{"compound": "In6WO12", "space_group": "R-3", "system": "+1.8% shear strain between [1-100] and [0001]", "method": "PET-OMAD-S (machine-learned potential)", "energy relative to the unstrained cell [meV/atom]": 0.952, "shear stress [GPa]": 1.365}
{"compound": "chalcopyrite-type zinc silicon phosphide", "system": "-0.8% biaxial strain in the (110) plane", "method": "revPBE0", "calculated band gap [eV]": 2.63, "measured": "unstrained ZnSiP2 (chalcopyrite, I-42d): band gap 2.15 eV (single crystal, 77 K, pseudodirect, lowest of three valence bands, polarized optical absorption)"}
{"compound": "rhombohedral HoKSe2", "space_group": "R-3m", "method": "r2SCAN", "energy of formation [eV/atom]": -2.09}
{"compound": "Ta4IrCu3", "space_group": "Pmmm", "system": "+2.25% uniaxial strain along [010]", "method": "r2SCAN", "volume [Å³/atom]": 15.1}
{"compound": "rhombohedral Cd3ZnS2Te2", "space_group": "R3m", "system": "+0.5% biaxial strain in the (0001) plane", "method": "LDA", "calculated band gap [eV]": 0.00}
{"compound": "Pd7Au", "space_group": "Fm-3m", "method": "r2SCAN", "Poisson's ratio (Hill average)": 0.405, "longitudinal speed of sound in a polycrystal [km/s]": 4.239, "transverse speed of sound in a polycrystal [km/s]": 1.694, "elastic Debye temperature [K]": 230.1}
{"compound": "orthorhombic La3Pd4Cu4", "space_group": "Immm", "method": "PBEsol", "density of states within about 0.4 eV of the Fermi level [states/eV per atom]": 0.455}
{"compound": "tetragonal Co4AlB", "space_group": "I422", "system": "spins parallel", "method": "SOGGA", "volume [Å³/atom]": 9.9}
{"compound": "cubic germanium(IV) fluoride (GeF4)", "space_group": "I-43m", "method": "DD-r2SCANH", "calculated band gap [eV]": 12.88}
{"compound": "tetragonal CoCu3Pt4", "space_group": "P4/mmm", "method": "MACE-MPA-0 (machine-learned potential)", "bulk modulus [GPa]": 191}
{"compound": "Ru4CoAu4", "space_group": "I4/mmm", "system": "-3.6% biaxial strain in the (100) plane", "method": "optB88-vdW", "density of states within about 0.2 eV of the Fermi level [states/eV per atom]": 1.167, "spin polarisation near the Fermi level [%]": -19.98, "largest spin moment on one atom [μB]": 1.731}
{"compound": "orthorhombic Ca3SiO", "space_group": "Imma", "system": "+2% uniaxial strain along [100]", "method": "HSE06", "calculated smallest direct gap [eV]": 0.547, "energy relative to the unstrained cell [meV/atom]": 3.070, "uniaxial stress, positive in tension [GPa]": 2.420, "measured": "unstrained Ca3SiO (Imma): band gap 0.87 eV (powder, diffuse reflectance)"}